DFT results

GGA-PBEsol gives Ca2AuO3 in C2/m an E_form of -2.05 eV per atom.
SevenNet-0 (machine-learned potential) predicts that USbSe in P4/nmm has an atomic volume of 25.1 Å³/atom. Measurements on USbSe (P4/nmm) find a volume of 25.20 Å³/atom (diffraction).
mBEEF predicts that IrSiP in Pmn21 has an E_form of -0.54 eV per atom.
DFT-LDA predicts that MnNiAl2 in P4/mmm has an E_form of -0.44 eV per atom.
r²SCAN gives ZrTiIr4Cu2 in P4/mmm (2 + 2 superlattice) (remark: doubtful: the average over energy may be far from the value at the Fermi level itself, and can even change the other way) a near-Fermi-level density of states (DOS, window half-width ≈ 0.4 eV) of 0.715 states/eV per atom.
SCAN+rVV10 predicts that the zirconium carbide Zr2C in P-3m1 has an E_form of -0.73 eV per atom.
r²SCAN gives LaPdAlGa intermetallic in C2/m (2/2 superlattice) a near-Fermi-level density of states (DOS, window half-width ≈ 0.4 eV) of 0.635 states/eV per atom.
r²SCAN gives Sc4RuAg2Ga in R-3m an atomic volume of 18.7 Å³/atom.